First-principles data

PbSe (I4/mcm) / DFT (PBE) / magnetization M 0.0 μ_B/atom
BrIrSe (Pmn2_1) / r2SCAN+rVV10 / average volume per atom 21 A^3/atom
F6GdY (P-1) / r2SCAN meta-GGA / average volume per atom 14 A^3/atom
beta-Li3O4P, gap: HSE06, wavelength: 589, thickness: 500 / r2SCAN with independent particles and HSE06's gap / high-frequency dielectric constant ε∞ in the independent-particle approximation 2.43
K2Na(OH)3·6H2O (Cmm2) / r2SCAN+rVV10 / magnetization M 0.0 μ_B/atom
CdCu2Se4Si (I-42m) / HSEsol / formation energy per atom -0.5 eV atom⁻¹
BaMn4O12Sr3 (P-6m2) / r2SCAN+U / largest site-resolved magnetic moment 2.54 μB / magnetisation μ0M 0.00 T / magnetic energy difference ΔE = E_other − EFM (lowest-energy other order) -67 meV per magnetic atom
CaHf4O9 (I-4) / r2SCAN meta-GGA / formation energy per atom -3.7 eV atom⁻¹
NaMnCl3 (R-3) / r2SCAN+U+rVV10 / average volume per atom 23 A^3/atom; vs experimental value: volume 23.36 Å³/atom (diffraction)
ClGaO3Pb2 (R32) / HSE06+D3 / average volume per atom 21 A^3/atom
Cl3RbV (P6_3/mmc) / r2SCAN meta-GGA / magnetization M 0.0 μ_B/atom
CuP3Si4 (Amm2) / r2SCAN meta-GGA / theoretical E_gap 0.0 eV
FePS4 (P2_1/m) / r2SCAN+rVV10 / average volume per atom 20 A^3/atom
cubic BiRb3 (Fm-3m) / r2SCAN+rVV10 / bulk modulus K 13 GPa
Ag2Au5In3Pt2 (P4/mmm) / r2SCAN meta-GGA / average volume per atom 18 A^3/atom
Al2VO4(PO4) (P3221) / r2SCAN+U / magnetization M 0.0 μ_B/atom